Computed values

Task: estimate the r2SCAN+rVV10 result for a (010)-oriented surface of C<sub>30</sub>H<sub>10</sub>O<sub>2</sub>N<sub>10</sub>S<sub>12</sub> (P-1).
Answer: E<sub>surf</sub> 0.16 J/m^2

Q: What does r2SCAN+rVV10 give for YCr<sub>2</sub>As<sub>3</sub> (P6<sub>3</sub>/mmc)?
A: The formation energy per atom is -0.82 eV per atom.

When BeGeN2 (Pmc21) is measured, the band gap is 4.9 eV (powder, diffuse reflectance).
Q: What does DFT (r2SCAN) give for BeGeN<sub>2</sub> (Pna2<sub>1</sub>)?
A: The computed minimum direct band gap is 4.14 eV.

Task: estimate the DFT (r2SCAN) result for the (11-23) surface of ZnGa4As4S (R3m) (remark: may be polar).
Answer: E<sub>surf</sub> 0.84 J/m^2

Task: estimate the r2SCAN+rVV10 result for Bi2SnO4 (P1).
Answer: average volume per atom 17.4 Å^3/atom

Q: What does diffusion Monte Carlo on cohesion (with LDA's fixed nodes) give for tantalum dioxyfluoride (P3<sub>1</sub>21)?
A: The DMC cohesive energy is 6.79 eV per atom.

Q: What does DFT (r2SCAN) give for CuGaMoO<sub>5</sub> (P-1)?
A: The net magnetization is 0.00 μB per atom.

Q: What does DFT (r2SCAN) give for Hf<sub>3</sub>V<sub>7</sub>CrAl (P3m1) (remark: the magnetic order is undecided)?
A: The largest local moment is 3.13 Bohr magnetons, the magnetisation μ<sub>0M</sub> is 0.00 T and the absolute spin polarisation at the Fermi level is 0.00 %.

When Ag2ZnSiS4 (monoclinic, Pc) is measured, the band gap is 3.28 eV (direct).
Q: What does hybrid DFT (HSE06) give for Ag2ZnSiS4 (I-42m)?
A: The computed minimum direct band gap is 2.53 eV.

Q: What does r2SCAN+U give for Cu<sub>2</sub>TcO<sub>3</sub> (P6<sub>3</sub>/mcm)?
A: The net magnetization is 0.00 μB per atom.

Q: What does DFT (r2SCAN) give for Y4InAl3 (P4/mmm)?
A: The net magnetization is 0.00 μB per atom.

Q: What does DFT (r2SCAN) give for SrCu<sub>4</sub>O<sub>3</sub> (I-4)?
A: The formation energy per atom is -1.07 eV per atom.

Q: What does r2SCAN+rVV10 give for RuSi<sub>2</sub>As<sub>4</sub> (Pbca) (spin-paired calculation)?
A: The cohesive energy (E<sub>coh</sub>) is 4.28 eV per atom.

Q: What does DFT (r2SCAN) give for iron tetrafluoride (I4<sub>1</sub>/amd)?
A: The K<sub>0</sub> is 63 GPa.

Q: What does DFT-PBEsol give for NbMo<sub>2</sub>N<sub>3</sub> (Pmn2<sub>1</sub>) (compare: mixture)?
A: The PBEsol equilibrium volume is 10.12 Å^3/atom and the energy of formation ΔE<sub>f</sub> (GGA-PBEsol) is -0.825 eV per atom.

Q: What does hybrid DFT (HSE06) give for HgZnAs<sub>4</sub> (C2)?
A: The computed bandgap is 0.99 eV.

Q: What does DFT (r2SCAN) give for Ca<sub>3</sub>MoO<sub>5</sub> (P6<sub>3</sub>/mmc)?
A: The average volume per atom is 14.2 Å^3/atom.

Task: estimate the r2SCAN+rVV10 result for MgAgGa<sub>3</sub>Sb<sub>4</sub> (P-43m).
Answer: density ρ 5.44 g/cc, signed distance to the hull of all other phases (positive above) 154 meV atom⁻¹, cohesive energy (E<sub>coh</sub>) 2.88 eV per atom and DOS at E<sub>F</sub> 0.04 per eV per atom

Q: What does r2SCAN+rVV10 give for the (10-14) surface of SrCaAu2As2 (P-6m2)?
A: The E<sub>surf</sub> is 0.91 J/m^2.

Task: estimate the r2SCAN+rVV10 result for Rb7TlGe7SiTe12 (R3).
Answer: density ρ 4.74 g/cc, signed distance to the hull of all other phases (positive above) 122 meV atom⁻¹ and cohesive energy (E<sub>coh</sub>) 3.03 eV per atom

Task: estimate the DFT (r2SCAN) result for Sc3TlC (Pm-3m).
Answer: K<sub>0</sub> 105 GPa

Q: What does r2SCAN+rVV10 give for RhVTe2 (P-3m1)?
A: The average volume per atom is 20.8 Å^3/atom.

Q: What does DFT (r2SCAN) give for orthorhombic palladium monogermanide?
A: The formation energy per atom is -0.42 eV per atom.

Task: estimate the r2SCAN+DMFT at 600 K with a fixed double counting, paramagnetic result for Ni<sub>4</sub>Pd<sub>13</sub>Sn<sub>3</sub> (P4/mmm) (double counting: fixed, bands: r2scan, kelvin: 600).
Answer: computed paramagnetic-phase band gap from dynamical mean-field theory 0.0 eV, maximum persistent local magnetic moment along one axis in the paramagnetic state (DMFT) 0.59 Bohr magnetons and maximum root-mean-square z component of the instantaneous local moment in DMFT 1.05 Bohr magnetons